Compound	Symmetry	System	Functional	Remark	Result	expt.
orthorhombic TiHfN2Cl2	#25	-	rev-vdW-DF2	doubtful: it includes the strain energy of another functional's geometry	E_f -1.89 eV atom⁻¹	-
hexagonal GaLiHf	#187	(11-20) facet, 6.6 Å film	DFT-PBE	-	surface energy per unit area 1.38 J/m2	-
TiMoSi4	P2/c	(001) surface, 8.9 Å film	DFT (LDA)	doubtful: it includes the strain energy of another functional's geometry	surface energy per unit area 2.25 J/m2	-
beta-InSe	P63/mmc	sheet, 2 layers	HSE06@PBE	-	conduction band minimum below the vacuum level 4.40 eV	InSe (layered, R3m): electron affinity 4.45 eV (few layers)